| crystal | space group | case | method | remark | result | experiment |
|---|---|---|---|---|---|---|
| AgZn2InTe4 (silver zinc indium telluride) | I-42m | gap: HSE06, wavelength: 589, thickness: 500 | r2SCAN+rVV10 with independent particles and HSE06's gap, where absorption reaches 1 per μm | - | photon energy at which absorption reaches 1 per μm 1.59 eV | - |
| βII-lithium manganese silicate | - | - | derived from the RPA on the spins' coupling (on r2SCAN+U's orbitals) | too small to rank the orders | lead of the best antiparallel order over parallel spins by the RPA 4.5 meV per magnetic atom | - |
| Sr2Bi2S5 | Pnma | - | HSE06 hybrid DFT | - | calculated least direct gap 1.80 eV; calculated band gap with spin-orbit coupling 1.27 eV | - |
| SmMn7O12 (samarium manganese oxide) | Im-3 | - | PBEsol+DMFT at 600 K, paramagnetic | 4f moments left out; 4f levels left out | largest instantaneous local moment along one axis by DMFT 4.04 μB; paramagnet's largest lasting local moment along one axis by DMFT 3.96 μB; paramagnet's gap by DMFT 0.0 eV | - |
| silicon monotelluride (SiTe) | R-3m | - | r2SCAN+rVV10 | - | volume 26 Å³ per atom | - |
| mullite-type Al5O6(BO3) | - | - | HSE06 hybrid DFT | - | calculated band gap 6.8 eV | - |
| Ba2CdTe3 (barium cadmium telluride) | Pnma | - | AMSET (on r2SCAN's bands) | - | mobility of electrons in the cell 23.9 cm²/(V s); mobility of holes in the cell 12.4 cm²/(V s) | - |
| MnPd3O8 | R-3m | (01-15) surface | r2SCAN meta-GGA | may be polar | surface energy 1.5 J/m² | - |
| LiFeAlH6 (lithium iron aluminum hydride) | P6_3 | (10-10) face, treated as non-magnetic | r2SCAN meta-GGA | - | ionization energy 3.9 eV | - |
| AgZn2GaS4 (silver zinc gallium sulfide) | I-42m | - | HSE06, with r2SCAN's spin-orbit correction | - | calculated band gap in the cell 2.77 eV | - |
| BaLu2Te4 (barium lutetium telluride) | Pnma | - | GGA-PBEsol | - | density 7.18 g/cm³; energy above competing phases -37 meV/atom | - |
| Li4SnSe4 (lithium tin selenide) | Pnma | (310) face | r2SCAN+rVV10 | - | surface energy 0.5 J/m² | - |
| tantalum pentoxide (Ta2O5) | C2 | - | r2SCAN meta-GGA | - | magnetic moment 0.0 μB per atom | - |
| orthorhombic calcium titanate | Pnma | (001) face | r2SCAN meta-GGA | - | ionization energy 6.4 eV | - |
| Ca4ZrN4 (calcium zirconium nitride) | P-1 | - | HSE06 hybrid DFT | - | calculated least direct gap 2.27 eV | - |
| Cu3VO6 (copper vanadium oxide) | Cmc2_1 | - | r2SCAN+U | - | lead of the best altermagnetic order over the best other -0.6 meV per magnetic atom | - |
| Zn4O3S | Pmn2_1 | - | r2SCAN meta-GGA | - | calculated band gap 1.6 eV | - |
| C4N4S3 | P2_1/m | - | r2SCAN+rVV10 | - | formation energy 0.3 eV per atom | - |
| beta-copper tetraborate | - | - | HSE06 hybrid DFT | - | volume 7 Å³ per atom | - |
| rhombohedral antimony triiodide | - | - | r2SCAN+rVV10 | - | density 5.07 g/cm³; energy above competing phases -127 meV/atom; cohesive energy 2.16 eV/atom | density 4.9 g/cm³ (298 K), cohesive energy 1.73 eV per atom (heats of formation) |
| SnIrO4 (tin iridium oxide) | Cmmm | (100) face | r2SCAN meta-GGA | - | surface energy 1.2 J/m² | - |
| K2NaAlO3 (potassium sodium aluminum oxide) | C2/m | - | HSE06 hybrid DFT | - | calculated band gap 4.5 eV | - |
| PrVO3 (praseodymium vanadium oxide) | P2_1/c | - | r2SCAN+U | - | volume 12 Å³ per atom | PrVO3 (Pm-3m): volume 11.77 Å³/atom (diffraction) |
| Cr3B4 (chromium boride) | Immm | - | r2SCAN meta-GGA | - | largest atomic moment 1.48 μB; magnetisation 0.00 T; size of the spin polarisation at Fermi level 0.00 %; lead of parallel spins over the best other order -28 meV per magnetic atom | - |